First-principles data

BiBrCa4Te2 [I4/mmm], Sb substituting for Te (Sb_{Te}), 1 in 10 by DD-r2SCANH (remark: doubtful: the k-mesh, or the interpolation on it, may be too coarse) → calculated maximum bandgap in the neighbourhood of the Fermi energy 1.535 eV, net spin magnetisation per cell 1 Bohr magnetons, max. atomic spin moment m_s 0.142 Bohr magnetons
ilmenite NiO3Ti [R-3], Cu substituting for Ni (Cu_{Ni}), 12.5% Cu by DD-r2SCANH (remark: not the ground state; doubtful: the cells may be in different spin or electronic states, so their differences needn't come from the stated change) → calculated maximum bandgap in the neighbourhood of the Fermi energy 1.535 eV, calculated E_gap (HOMO-LUMO) 1.535 eV
Al2Ge2O7 [P21/m], Sb substituting for Ge (Sb_{Ge}) (site 1 of 2), 1 in 8 by vdW-DF → calculated maximum bandgap in the neighbourhood of the Fermi energy 1.858 eV, calculated E_gap (HOMO-LUMO) 0.198 eV
BaCa2MgO8Si2 [P-3], Sb substituting for Si (Sb_{Si}), 1 in 6 by TASK → calculated maximum bandgap in the neighbourhood of the Fermi energy 2.666 eV, calculated E_gap (HOMO-LUMO) 1.350 eV
Au2F8Zn [P21/c] by HSE06 → calculated maximum bandgap in the neighbourhood of the Fermi energy 3.920 eV, calculated E_gap (HOMO-LUMO) 3.920 eV
Ca2GeS4 [Ama2], Sn substituting for Ge (Sn_{Ge}), 1 in 4 by PBEsol → calculated maximum bandgap in the neighbourhood of the Fermi energy 2.465 eV, calculated E_gap (HOMO-LUMO) 2.465 eV
S2Ti [I41/amd] by LC-ωPBE (remark: doubtful) → calculated maximum bandgap in the neighbourhood of the Fermi energy 4.336 eV, calculated E_gap (HOMO-LUMO) 4.336 eV; vs measured: S2Ti (1T, P-3m1): band gap = 0.17 eV
InLiO6Pb2 [R3], neutral In-on-Pb antisite (In_{Pb}) (site 2 of 2), 30-atom cell by PBEsol → calculated maximum bandgap in the neighbourhood of the Fermi energy 0.637 eV, calculated E_gap (HOMO-LUMO) 0.000 eV
Be2CdSe5Zn2 [R3m] by r2SCAN0+SOC → calculated maximum bandgap in the neighbourhood of the Fermi energy 3.269 eV, calculated E_gap (HOMO-LUMO) 3.269 eV
ilmenite MgO3Ti, Zr substituting for Ti (Zr_{Ti}), 1 in 8 by LDA → calculated maximum bandgap in the neighbourhood of the Fermi energy 3.545 eV, calculated E_gap (HOMO-LUMO) 3.545 eV; vs measured: undoped MgO3Ti (R-3): band gap = 3.7 eV (298 K)
In3AlAs3Sb [Pm], neutral In-on-Sb antisite, 32-atom cell by HSE06 (remark: doubtful) → calculated maximum bandgap in the neighbourhood of the Fermi energy 0.396 eV, calculated E_gap (HOMO-LUMO) 0.396 eV
O5V2 [Fdd2] by r2SCAN50 → calculated maximum bandgap in the neighbourhood of the Fermi energy 8.034 eV, calculated E_gap (HOMO-LUMO) 8.034 eV; vs measured: O5V2 (orthorhombic layered (Pmmn)): optical gap = 2.3 eV (single crystal, 300 K, transmission EELS)
La2NbO8Ta [P2], Zr substituting for La (Zr_{La}) (site 1 of 2), 1 in 4 by DD-r2SCANH → calculated maximum bandgap in the neighbourhood of the Fermi energy 3.052 eV, calculated E_gap (HOMO-LUMO) 2.234 eV, net spin magnetisation per cell 1 Bohr magnetons, max. atomic spin moment m_s 0.752 Bohr magnetons
Au2K3P2Rb [Pm], neutral interstitial Au (Au_{i}), 32-atom cell by rev-vdW-DF2 → calculated maximum bandgap in the neighbourhood of the Fermi energy 0.931 eV, calculated E_gap (HOMO-LUMO) 0.000 eV
AlN6Sc4Y [Pm], neutral Sc vacancy (V_{Sc}) (site 2 of 4), 24-atom cell by DD-RSH-CAM (remark: doubtful: the moment doesn't fit the electron count, so bands are partly filled on this k-mesh) → calculated maximum bandgap in the neighbourhood of the Fermi energy 0.849 eV, calculated E_gap (HOMO-LUMO) 0.000 eV, net spin magnetisation per cell 1.5 Bohr magnetons, max. atomic spin moment m_s 0.482 Bohr magnetons
Ge2MgSb7Te14 [P3m1], middle pair by rVV10 (remark: doubtful: the cells may differ in a second way, such as a distortion that only some of them made, so their differences needn't come from the stated change) → calculated maximum bandgap in the neighbourhood of the Fermi energy 0.453 eV
GeSi5 [P63mc] by r²SCAN → calculated maximum bandgap in the neighbourhood of the Fermi energy 0.571 eV, calculated E_gap (HOMO-LUMO) 0.571 eV
fergusonite GdNbO4, Ta substituting for Nb (Ta_{Nb}), 1 in 4 by DD-r2SCANH → calculated maximum bandgap in the neighbourhood of the Fermi energy 5.717 eV, calculated E_gap (HOMO-LUMO) 5.717 eV, net spin magnetisation per cell 28 Bohr magnetons, max. atomic spin moment m_s 6.955 Bohr magnetons; vs measured: undoped GdNbO4 (monoclinic fergusonite, C2/c): band gap = 4.93 eV (powder, UV-vis diffuse reflectance)
BaO8S2Sr [P-3m1] by LDA → calculated maximum bandgap in the neighbourhood of the Fermi energy 4.812 eV, calculated E_gap (HOMO-LUMO) 4.812 eV
Gd2Si2O7 [P21/c] by HSE06 → calculated maximum bandgap in the neighbourhood of the Fermi energy 6.447 eV, calculated E_gap (HOMO-LUMO) 6.447 eV, max. atomic spin moment m_s 6.928 Bohr magnetons
Al2PAs [R3m], neutral P-on-As antisite (site 2 of 4), 48-atom cell by HSE06 → calculated maximum bandgap in the neighbourhood of the Fermi energy 2.029 eV, calculated E_gap (HOMO-LUMO) 2.029 eV
eulytine (Bi4O12Si3), Cd substituting for Bi (Cd_{Bi}), 1 in 8 by HSE06 → calculated maximum bandgap in the neighbourhood of the Fermi energy 4.765 eV, calculated E_gap (HOMO-LUMO) 0.000 eV, net spin magnetisation per cell 1 Bohr magnetons, max. atomic spin moment m_s 0.079 Bohr magnetons; vs measured: undoped Bi4O12Si3 (I-43d): optical gap = 4.35 eV (single crystal, transmission cut-off wavelength)
Cs2O3Sn2 [R-3m], Ba substituting for Cs (Ba_{Cs}) (site 2 of 2), 25% Ba by rev-vdW-DF2 → calculated maximum bandgap in the neighbourhood of the Fermi energy 0.550 eV, calculated E_gap (HOMO-LUMO) 0.000 eV
Cd4Al6O12Te [I-43m], Si substituting for Al, 1 in 12 by N12-SX → calculated maximum bandgap in the neighbourhood of the Fermi energy 3.473 eV, max. atomic spin moment m_s 0.039 Bohr magnetons